GaAl4P5 (space group Imm2), on the lattice of GaAl4As5 by LDA → average nearest-neighbour interatomic distance 2.440 Å, mean bond length between the P site and its 4 nearest neighbours 2.442 Å
orthorhombic NbZrSi$_{2}$ (space group Pmmm) by LDA → formation enthalpy -0.5 eV atom⁻¹
Pb2F2ClBr (space group P4mm) by PBE → unit-cell edge length a 4.158 Å, unit-cell parameter c 7.789 Å, ρ$_{calc}$ 7.002 g cm⁻³, average nearest-neighbour interatomic distance 2.762 Å, minimum first-shell distance around Pb 2.544 Å, longest Pb–X distance (X = first-shell neighbor) 2.598 Å
monoclinic GaInSb$_{2}$ (space group Cc) by PBEsol → formation enthalpy -0.1 eV atom⁻¹
monoclinic In$_{7}$P$_{4}$As$_{3}$ (space group Cm), under biaxial strain of +1.2% in the (001) plane by PET-MAD-S 1.6 (machine-learned potential) → E$_{strain}$ 2.671 meV per atom, avg. in-plane stress (+ = tension) 1.342 GPa
monoclinic Al$_{2}$GaN$_{3}$ (space group Cm), Cm ordering, 39% unlike pairs by PET-OMat-S (machine-learned potential) → average volume per atom 11 A^3/atom
β′-RuTa, uniaxially strained by +1.2% along [100] by MS2 → density of states within about 0.2 eV of the Fermi energy 1.001 states/eV per atom, Fermi velocity averaged over the Fermi surface 4.795 10⁵ m/s
cubic Sr$_{3}$AsCl$_{3}$ (space group Pm$\bar{3}$m) by PET-OMat-S+D3(BJ) (machine-learned potential) → bulk modulus B 35 GPa
trigonal GaInN$_{2}$ (space group P3m1), under biaxial strain of -1.2% in the (0001) plane by PBEsol → unit-cell edge length a 3.314 Å, unit-cell parameter c 11.08 Å, ρ$_{calc}$ 6.698 g cm⁻³, average nearest-neighbour interatomic distance 2.002 Å, minimum first-shell distance around Ga 1.919 Å, longest Ga–X distance (X = first-shell neighbor) 2.006 Å
rocksalt RbBr (space group Fm$\bar{3}$m), under biaxial strain of +1.5% in the (110) plane by LDA → effective mass of electrons 0.34 m0
hexagonal Zn$_{3}$Au (space group P$\bar{6}$m2) by WC → average volume per atom 15 A^3/atom [experimental value: Zn3Au (Pm-3n): volume = 15.43 Å³/atom (diffraction)]
matlockite-type BaFI (space group P4/nmm), -0.75% uniaxial strain along [110] by PBE → E$_{strain}$ 0.129 meV per atom, axial stress under uniaxial loading (tensile positive) -0.196 GPa
tetragonal Co$_{2}$RuTa (space group P4/mmm) by SevenNet-0 (machine-learned potential) → G$_{VRH}$ 61.82 GPa, isotropic Young's modulus in the Voigt–Reuss–Hill (VRH) scheme 170.1 GPa, second-order elastic constant C$_{11}$ 307.6 GPa, second-order elastic constant C$_{12}$ 208.8 GPa, second-order elastic constant C$_{13}$ 190.7 GPa, second-order elastic constant C$_{33}$ 272.9 GPa
rhombohedral HfScC$_{2}$ (space group R$\bar{3}$m) by SevenNet-0 (machine-learned potential) (remark: without LO-TO splitting) → top zone-centre optical mode 749 cm⁻¹
orthorhombic Mo$_{3}$WS$_{8}$ (space group Imm2) by PET-OMat-S+D3(BJ) (machine-learned potential) → G$_{VRH}$ 36.69 GPa, isotropic Young's modulus in the Voigt–Reuss–Hill (VRH) scheme 91.25 GPa, VRH Poisson's ratio 0.244
MgCdHgSe3 (space group P3m1) by HSE06@PBE → calculated band gap E$_{g}$ 1.1 eV
Ge$_{2}$SSe, sheet by LDA → calculated band gap E$_{g}$ 1.0 eV
trigonal LuLaO$_{3}$ (space group P3m1), under biaxial strain of -0.8% in the (0001) plane by PBE → minimum optical phonon frequency ω$_{min}$ at the Γ point (imaginary modes negative) 94.10 cm⁻¹
Cd2SSe (space group P4/mmm) by PBE → ρ$_{calc}$ 6.310 g cm⁻³, average nearest-neighbour interatomic distance 2.806 Å, unit-cell edge length a 3.968 Å, unit-cell parameter c 5.613 Å, mean bond length between the Cd site and its 6 nearest neighbours 2.806 Å
SnTe2 (space group Fd-3m), -3% biaxial strain in the (001) plane by r2SCAN (remark: doubtful: it includes the strain energy of another functional's geometry) → E$_{strain}$ 21.96 meV per atom
rhombohedral AlYO$_{3}$ (space group R$\bar{3}$c) by PBE → m$_{h}$* (harmonic average over directions) 0.943 m0
TaNbP2 (space group Imm2), +1.6% biaxial strain in the (001) plane by HSEsol → calculated band gap E$_{g}$ 0.0 eV
orthorhombic TaTiSi (space group Pnma), in the unit cell of HfTaSi by PW91 → density of states within about 0.4 eV of the Fermi energy 0.636 states/eV per atom
cubic Pb$_{3}$CdCs$_{4}$Br$_{12}$ (space group Im$\bar{3}$m) by r2SCAN → average volume per atom 40 A^3/atom
WNbTe₄ (space group P2₁/m, no. 11) by optB88-vdW → formation enthalpy -0.2 eV atom⁻¹
trigonal InSb$_{2}$Ga$_{3}$N$_{6}$ (space group P31m) by PBEsol → average volume per atom 14 A^3/atom
Ca4Al6O13 (space group I-43m), -1% biaxial strain in the (001) plane by PET-MAD-S 1.6 (machine-learned potential) → average volume per atom 15 A^3/atom [experimental value: unstrained Ca4Al6O13 (I-43m): volume = 15.12 Å³/atom (diffraction)]
monoclinic Ge$_{4}$SSe$_{3}$ (space group Pm), uniaxially strained by +0.5% along [010] by rev-vdW-DF2 → unit-cell edge length a 4.349 Å, cell parameter along the b axis 3.863 Å, unit-cell parameter c 10.94 Å, ρ$_{calc}$ 5.056 g cm⁻³, average nearest-neighbour interatomic distance 2.540 Å, minimum first-shell distance around S 2.431 Å
CdI2-type MgBr2 (space group P-3m1), +1% biaxial strain in the (0001) plane, other dimensions held by GW (G0W0@PBE) → calculated direct gap E$_{g}$,dir 6.288 eV [experimental value: unstrained MgBr2 (P-3m1): band gap = 8.2 eV]
trigonal SnGeSi$_{2}$O$_{8}$ (space group P3), under 6 GPa pressure by HSE06@PBE → calculated direct gap E$_{g}$,dir 4.952 eV
Al5P2As3 (space group R3m) by GFN1-xTB (tight binding) → minimum optical phonon frequency ω$_{min}$ at the Γ point (imaginary modes negative) 41.27 cm⁻¹
orthorhombic SnTiCa$_{2}$O$_{6}$ (space group Pmm2) by MACE-MPA-0 (machine-learned potential) (remark: doubtful: the cell is unstable against strain in DFT) → G$_{VRH}$ 35.06 GPa, isotropic Young's modulus in the Voigt–Reuss–Hill (VRH) scheme 94.35 GPa, VRH Poisson's ratio 0.346, v$_{L}$ (polycrystal) 5.846 km/s, speed of sound (shear waves, polycrystal) 2.838 km/s, Θ$_{D}$ (elastic) 403.0 K